Calculated properties

TiCo (space group Pm-3m) / r²SCAN (remark: doubtful) / magnetic moment per atom: 0.44 μB/atom
Al₃N₄Sc (space group P4̄3m, #215) / PET-MAD-S 1.6+D3(BJ) (machine-learned potential) / volume per atom: 11.3 Å3/atom
α-Ga, uniaxial strain ∥ [010]: +2% / r²SCAN / mean density of states in a window of roughly ±0.2 eV centred on EF: 0.149 states/eV per atom / strain energy: 3.012 meV atom⁻¹ / uniaxial normal stress (compression negative): 2.663 GPa
LaO₆Sn₂Ta (space group Pmm2, #25) / SevenNet-0 (machine-learned potential) (remark: without LO-TO splitting) / top zone-centre optical mode: 832 cm-1
cubic perovskite CdF₃Rb / BLYP / formation energy: -2.62 eV atom⁻¹
AgIn₂Pt₄Zn (space group P4/mmm, #123) / revTPSS / mean density of states in a window of roughly ±0.2 eV centred on EF: 0.227 states/eV per atom
ScFePd (space group Imma) / GGA-PBE / volume per atom: 16.1 Å3/atom
AsCaCdI (space group Pmm2, #25) / PBE+SOC / formation energy: -0.79 eV atom⁻¹
C₅Lu₄Ni₂ (space group Pmm2, #25) / GGA-PBE / largest atomic spin magnetic moment: 0.000 μB
AlCu (space group Pm3̄m, #221), under an applied pressure of 2 GPa / LDA / mean density of states in a window of roughly ±0.2 eV centred on EF: 0.336 states/eV per atom
O₄SiSn (space group C222₁, #20) / r²SCAN / formation energy: -2.21 eV atom⁻¹
Cu₂FeSe₄Sn (space group I4̄2m, #121), +1.5% biaxial strain in (001), no Poisson relaxation / SevenNet-l3i5 (machine-learned potential) / strain energy: 3.981 meV atom⁻¹ / average of the two in-plane principal stresses (tension taken as positive): 1.749 GPa
AlCuNiRu (space group P4mm, #99) / MACE-MPA-0 (machine-learned potential) (remark: without LO-TO splitting) / top zone-centre optical mode: 270 cm-1
PdPt₂Se₃ (space group Cmc2₁, #36) / GGA-PBE / volume per atom: 19.3 Å3/atom
AsBaNiO₆Sr (space group I4̄m2, #119) / PBE+U (remark: doubtful) / mean density of states in a window of roughly ±0.4 eV centred on EF: 0.235 states/eV per atom
Al₂HfO₆Sn (space group R3, #146) / GGA-PBEsol / crystal density: 7.010 g cm⁻³ / mean nearest-neighbour distance: 1.962 Å / a-axis lattice constant: 5.228 Å / lattice parameter c: 13.42 Å / avg. NN distance at the Hf site (6 neighbors): 2.106 Å
AgCd (space group Pm-3m) / GGA-PBE / volume per atom: 19.3 Å3/atom [measured: volume = 18.46 Å³/atom (diffraction)]
Rb2ZrF6 (space group P-3m1) / GGA-PBE / crystal density: 3.746 g cm⁻³ / mean nearest-neighbour distance: 2.240 Å / a-axis lattice constant: 6.249 Å / lattice parameter c: 4.931 Å / avg. NN distance at the Zr site (6 neighbors): 2.032 Å [measured: a = 6.16, c = 4.82 Å (X-ray diffraction)]
YCu (space group Pm-3m) / PET-OMat-S (machine-learned potential) / volume per atom: 20.9 Å3/atom
CdZnO2 (space group Pmc21) / GGA-PBE / a-axis lattice constant: 3.440 Å / length of lattice vector b: 6.071 Å / lattice parameter c: 5.579 Å / crystal density: 5.979 g cm⁻³ / mean nearest-neighbour distance: 2.057 Å / d_min(Cd–first shell): 2.214 Å
GeSc2Se2Te2, sheet / LDA (remark: doubtful) / workfunction: 5.23 eV
CdS₄Zn₃ (space group P3m1, #156) / GGA-PBEsol / lowest optical phonon frequency at Γ (imaginary shown as negative): 41.34 cm-1
C₅Si₄Sn (space group I4̄m2, #119) / LDA / computed direct band gap: 1.165 eV
BiS₃Sb, 2D form, strained +2.4% along both in-plane axes / PBE0@PBE / E_vac − E_VBM: 7.13 eV